DFT results

According to r2SCAN, rhombohedral ordered PbZnS₁.₅Te₀.₅ (R3m) (remark: without LO-TO splitting) has a highest Γ-point phonon frequency of 303 1/cm. According to PBEsol, orthorhombic VZnCuO₄ (Cmcm) has a polycrystalline shear modulus in the Voigt-Reuss-Hill approximation of 44.14 GPa, a VRH Young's modulus of 120.1 GPa, a highest zone-center phonon frequency of the computed cell of 815.8 1/cm, a νH of 0.360, a polycrystalline longitudinal sound velocity of 6.151 km s⁻¹ and a S-wave velocity of the polycrystalline material of 2.877 km s⁻¹. At the MACE-MPA-0 (machine-learned potential) level, AlBP2 (Pmn21) (+1.6% uniaxial strain along [001]) shows a mean atomic volume of 15.9 A^3/atom. According to LDA, Ga2In2AsSb3 (R3m) (remark: doubtful: it includes the strain energy of another functional's geometry) has a ΔEf of -0.07 eV atom⁻¹. According to PBEsol, tetragonal VTi₂C₃ (P4/mmm) has an electrical resistivity at 300 K of 46.9 μΩ-cm. According to HSE06, monoclinic strontium carbide (C2/m) (remark: without LO-TO splitting) has a highest Γ-point phonon frequency of 1953 1/cm. As measured, SrC2 (I4/mmm) has a highest zone-centre phonon of 1847 cm⁻¹ (powder, Raman). According to PBEsol, trigonal RaP₂O₆ (P3̄1m) has a static dielectric constant ε0 of 10.4. According to rVV10, monoclinic BiSb₃Te₆ (Pm) has a mean atomic volume of 34.7 A^3/atom. At the r2SCAN level, orthorhombic Ni₂W (Immm) shows a ΔEf of -0.03 eV atom⁻¹. According to HSE06, Ti2MoAl5 (Pmmm) has an average DOS within approximately ±0.2 eV of the Fermi level of 0.377 states/eV per atom, a polycrystalline shear modulus in the Voigt-Reuss-Hill approximation of 78.70 GPa, a VRH Young's modulus of 196.8 GPa, a νH of 0.251, a polycrystalline longitudinal sound velocity of 7.347 km s⁻¹ and a S-wave velocity of the polycrystalline material of 4.238 km s⁻¹. At the SCAN0 level, Cs3Ag2Br (P4/mmm) (on the lattice of Cs3Ag2I) shows a calculated minimum vertical band gap of 2.238 eV. According to PBEsol, tetragonal LuLiS₂ (I4₁/amd) has a hole effective mass (harmonic mean over directions) of 0.504 m_e, a polycrystalline shear modulus in the Voigt-Reuss-Hill approximation of 43.93 GPa, a VRH Young's modulus of 106.8 GPa, an elastic constant C11 of 176.7 GPa, an elastic constant C12 of 30.77 GPa and an elastic constant C13 of 24.82 GPa.